{"compound": "Hg5SSeTe3", "space_group": "#160", "system": "uniaxial [0001] strain of +2%, laterally clamped", "method": "SOGGA", "ΔE vs. the undeformed cell [meV/atom]": 2.922, "uniaxial stress (tension positive) [GPa]": 1.516}
{"compound": "beta-gallium sesquioxide", "space_group": "#12", "system": "biaxially strained by +2.4% in the (100) plane", "expt.": "unstrained Ga2O3 (β, C2/m): electronic permittivity 3.57, refractive index 1.95 (at 800 nm, approximate, anisotropy very small)", "method": "GGA-PBEsol", "wavenumber of the lowest-lying optical phonon at the Brillouin zone centre (negative if imaginary) [cm-1]": 103.6, "average ε∞": 4.263, "polarization-averaged long-wavelength refractive index": 2.065}
{"compound": "intermetallic Y2RuNi", "space_group": "#123", "method": "GGA-PBEsol", "density of states within about 0.4 eV of the Fermi energy [states/eV per atom]": 0.468}
{"compound": "Cl2OZn2", "space_group": "#164", "method": "LDA", "E_form [eV per atom]": -1.31}
{"compound": "BeHg3SeTe3", "space_group": "#25", "method": "GGA-PBEsol", "E_form [eV per atom]": -0.19}
{"compound": "AgGaGeSe4", "space_group": "#82", "expt.": "Ag0.5Ga0.5Ge0.5Se2 (alloy, I-42d): band gap 1.86 eV", "method": "HSE06", "calculated minimum direct band gap [eV]": 2.216}
{"compound": "vanadium selenide (V3Se2)", "space_group": "#139", "system": "using the V3Te2 cell parameters", "method": "rVV10", "density of states within about 0.2 eV of the Fermi energy [states/eV per atom]": 0.831}
{"compound": "mercury tin lead sulfide (Hg4SnPb3S4)", "space_group": "#156", "method": "GGA-PBEsol", "E_form [eV per atom]": -0.25}
{"compound": "AlBiIn3P3", "space_group": "#160", "method": "GGA-PBEsol", "bulk elastic modulus [GPa]": 59}
{"compound": "CoAgTe4", "space_group": "P2/m", "system": "at 1.5 GPa", "method": "BEEF-vdW", "atomic volume [Å^3/atom]": 25.5}
{"compound": "Ag2S3Sb", "space_group": "#44", "method": "LDA", "remark": "without LO-TO splitting", "highest-frequency Γ mode without LO–TO splitting [cm-1]": 323}
{"compound": "S4Te2Zr3", "space_group": "#156", "system": "biaxially strained by -2% in the (0001) plane", "method": "rVV10", "atomic volume [Å^3/atom]": 25.1}
{"compound": "lithium magnesium rhodium hydride (LiMgRhH6)", "space_group": "#216", "method": "GGA-PBEsol", "E_form [eV per atom]": -0.42}
{"compound": "Ge3S2Se", "space_group": "Immm", "method": "GGA-PBEsol", "atomic volume [Å^3/atom]": 19.9}
{"compound": "rhodium germanide (Rh3Ge2)", "space_group": "#164", "method": "GGA-PBEsol", "second-order elastic constant C33 [GPa]": 247.8, "second-order elastic constant C44 [GPa]": 82.07, "intraband plasma frequency ωp (isotropic average) [eV]": 5.139, "ħω_p,ab [eV]": 5.227, "ħω_p,c [eV]": 4.959, "directionally averaged resistivity–mean free path product [10⁻¹⁶ Ω m²]": 14.53}
{"compound": "Li3SSbSe3", "space_group": "#8", "method": "PET-MAD-S 1.6 (machine-learned potential)", "atomic volume [Å^3/atom]": 24.3}
{"compound": "GaIn3N3Sb", "space_group": "#8", "method": "AM05", "remark": "doubtful", "density of states within about 0.4 eV of the Fermi energy [states/eV per atom]": 0.191}
{"compound": "yttrium indium sulfide (YInS2)", "space_group": "#166", "method": "TM", "average electron effective mass [m_e]": 1.03}
{"compound": "LiTe", "space_group": "P-1", "method": "LDA", "remark": "doubtful: the gap is so narrow that the bands may be crossed or inverted", "calculated minimum direct band gap [eV]": 0.257}
{"compound": "CrNi2Ag", "space_group": "P4/mmm", "system": "at 10 GPa", "method": "N12", "remark": "without LO-TO splitting", "highest-frequency Γ mode without LO–TO splitting [cm-1]": 316}
{"compound": "Bi2O6Te", "space_group": "#68", "system": "using the Bi2SeO6 cell parameters", "method": "r²SCAN", "mean NN distance [Å]": 2.030, "average Te-site bond length (4 nearest neighbors) [Å]": 1.823}
{"compound": "titanium tantalum carbide (Ti4TaC4)", "space_group": "#87", "method": "r²SCAN+SOC", "atomic volume [Å^3/atom]": 11.4}
{"compound": "niobium aluminum carbide (NbAl2C2)", "space_group": "#166", "method": "GGA-PBEsol", "density of states within about 0.2 eV of the Fermi energy [states/eV per atom]": 0.262, "G_VRH [GPa]": 104.7, "VRH Young's modulus [GPa]": 262.1, "second-order elastic constant C11 [GPa]": 422.3, "second-order elastic constant C12 [GPa]": 94.48, "second-order elastic constant C13 [GPa]": 65.47}
{"compound": "mercury zinc tin antimonide (HgZnSn2Sb4)", "space_group": "#82", "system": "4.5 GPa", "method": "HSE06", "calculated band gap Eg [eV]": 0.37}